Simulation summary

Task: estimate the MACE-MPA-0 (machine-learned potential) result for Cu₂HgSiSe₄ [#121].
Answer: enthalpy of formation -0.30 eV/atom

Q: What does CHGNet 0.3.0 (machine-learned potential) give for CeCoSi [#129]?
A: The mean atomic volume is 18.1 Å^3/atom.

Task: estimate the TASK result for CuNCO [#8] (remark: doubtful).
Answer: electron band mass 1.81 m_e

Q: What does DFT (PBEsol) give for molybdenum hemicarbide [#162]?
A: The mean atomic volume is 12.2 Å^3/atom.

As measured, Gd3Al5O12 (Ia-3d) has an optical gap of 5.87 eV (garnet, UV/vis absorption).
Q: What does HSE06 hybrid DFT give for GAG garnet?
A: The computed bandgap energy is 5.78 eV.

Q: What does MACE-MPA-0 (machine-learned potential) give for Cu₄Zn₂SiGeS₈ [#5]?
A: The mean atomic volume is 18.8 Å^3/atom.

Q: What does r2SCAN meta-GGA give for In₂Al₂NAs₃ [#25] (uniaxially strained by +2% along [001], zero transverse strain)?
A: The electronic DOS in a window of about ±0.2 eV centered on the Fermi energy is 0.022 states/eV per atom, the strain energy per atom is 2.606 meV/atom and the uniaxial stress σ (positive in tension) is 2.049 GPa.

Task: estimate the DFT (PBEsol) result for Eu2PBr [R-3m] (-1% uniaxial strain along [11-20]) (remark: doubtful: the average over energy may be far from the value at the Fermi level itself, and can even change the other way).
Answer: electronic DOS in a window of about ±0.2 eV centered on the Fermi energy 2.489 states/eV per atom

Task: estimate the r2SCAN meta-GGA result for an atomically thin sheet of ScGeBiTe₄ (both in-plane lattice constants changed by +1.5%).
Answer: computed minimum direct energy gap 0.999 eV

Task: estimate the r2SCAN meta-GGA result for cubic K₃ScF₆.
Answer: median energy of optical transitions 15.08 eV

In experiments on C6HBr2N3O6 (C2), the volume is 14.61 Å³/atom (296 K, diffraction).
Q: What does SevenNet-l3i5+D3(BJ) (machine-learned potential) give for C₆HBr₂N₃O₆ [#5]?
A: The mean atomic volume is 14.4 Å^3/atom.

Q: What does Stillinger-Weber (force field) give for Zn₄S₂SeTe [#121]?
A: The Voigt–Reuss–Hill shear modulus is 34.77 GPa, the aggregate Young's modulus Y (VRH) is 91.33 GPa, the elastic modulus C11 is 118.0 GPa, the elastic modulus C12 is 63.87 GPa, the elastic modulus C13 is 63.69 GPa and the elastic modulus C33 is 114.9 GPa.

Task: estimate the DFT (PBEsol) result for AuSbAs [#198] (at 2 GPa).
Answer: electronic DOS in a window of about ±0.4 eV centered on the Fermi energy 0.386 states/eV per atom

Task: estimate the r2SCAN meta-GGA result for Ca₂NiO₄ [#139] (moments aligned ferromagnetically).
Answer: enthalpy of formation -2.26 eV/atom

Task: estimate the PET-OMAD-S+D3(BJ) (machine-learned potential) result for SbSeCl [#5].
Answer: mean atomic volume 26.2 Å^3/atom

Q: What does r2SCAN meta-GGA give for LuGa₂Al₂ [#139] ((001) in-plane biaxial strain of +2%, no out-of-plane cell relaxation)?
A: The mean nearest-neighbour distance is 2.644 Å, the distance from gallium to the closest atom in its first coordination shell is 2.429 Å and the d_max from Ga to its first coordination shell is 2.596 Å.

Q: What does DFT (PBEsol) give for Co2Sb3 [R-3c]?
A: The computed bandgap energy is 0.00 eV.

Task: estimate the r²SCAN+D3(BJ) result for tin(IV) sulfide [#14].
Answer: mean atomic volume 27.4 Å^3/atom

Task: estimate the DFT (PBEsol) result for Mn₂FePtPd₂ [#99] (remark: not the ground state).
Answer: mass density 11.37 g/cm^3, mean nearest-neighbour distance 2.658 Å, unit-cell parameter a 2.794 Å, c-axis lattice parameter 10.74 Å and average of the 12 shortest interatomic distances from the Pd site 2.709 Å

Q: What does DFT (PBEsol) give for NbW₇ [#123]?
A: The mean atomic volume is 15.9 Å^3/atom.

Q: What does r2SCAN meta-GGA give for NbW₄Mo₂ [#8] (under biaxial strain of -1.5% in the (001) plane)?
A: The electronic DOS in a window of about ±0.2 eV centered on the Fermi energy is 0.390 states/eV per atom, the strain energy per atom is 11.20 meV/atom and the direction-averaged in-plane stress σ_ip (positive for tension) is -7.231 GPa.

Q: What does r²SCAN+D3(BJ) give for Sb4Te3 [R-3m] (-1.5% biaxial strain in the (0001) plane)?
A: The strain along the (0001) plane normal is 1.995 %.

Task: estimate the r2SCAN meta-GGA result for InAlO₃ [#161].
Answer: unit-cell parameter a 5.141 Å, c-axis lattice parameter 13.33 Å, mass density 6.196 g/cm^3, mean nearest-neighbour distance 1.929 Å, distance from indium to the closest atom in its first coordination shell 2.103 Å and d_max from In to its first coordination shell 2.276 Å

Q: What does optB86b-vdW give for HfV₂SnS₈ [#10] (same cell size and shape as TiV₂SnS₈)?
A: The electronic DOS in a window of about ±0.4 eV centered on the Fermi energy is 0.521 states/eV per atom, the spin polarization near the Fermi level is 62.96 % and the largest atomic spin magnetic moment is 1.064 Bohr magnetons.

Task: estimate the DFT (PBEsol) result for Pb₂TiSnO₆ [#123].
Answer: computed minimum direct energy gap 1.803 eV

Task: estimate the rVV10 result for InB₂P₃ [#176].
Answer: mean atomic volume 19.7 Å^3/atom

Task: estimate the SevenNet-0 (machine-learned potential) result for Ag₂InGaO₄ [#164].
Answer: mean atomic volume 14.0 Å^3/atom

Task: estimate the r2SCAN meta-GGA result for Sc₂CoAl₄Ge₂ [#139] (under biaxial strain of -2.4% in the (100) plane).
Answer: electronic DOS in a window of about ±0.2 eV centered on the Fermi energy 0.244 states/eV per atom, strain energy per atom 15.80 meV/atom and direction-averaged in-plane stress σ_ip (positive for tension) -6.584 GPa

Task: estimate the EV93 result for La6IrO12 [R-3].
Answer: net magnetization 0.16 μB/atom

Q: What does HSE06 hybrid DFT give for Cs₂InSb [#11] (uniaxially strained by +1% along [010], zero transverse strain)?
A: The computed minimum direct energy gap is 0.796 eV, the harmonic average of the effective mass of holes over crystal directions is 1.312 m_e, the strain energy per atom is 0.464 meV/atom and the uniaxial stress σ (positive in tension) is 0.293 GPa.

Q: What does DFT (PBEsol) give for MnCo₅Al₄ [#123] (at 5 GPa)?
A: The unit-cell parameter a is 2.803 Å, the c-axis lattice parameter is 13.97 Å, the mass density is 6.926 g/cm^3, the mean nearest-neighbour distance is 2.419 Å and the average of the 8 shortest interatomic distances from the Mn site is 2.403 Å.

Task: estimate the MN15-L result for rutile VO2 [P42/mnm].
Answer: electronic DOS in a window of about ±0.2 eV centered on the Fermi energy 0.418 states/eV per atom, spin polarization near the Fermi level 100 % and largest atomic spin magnetic moment 1.256 Bohr magnetons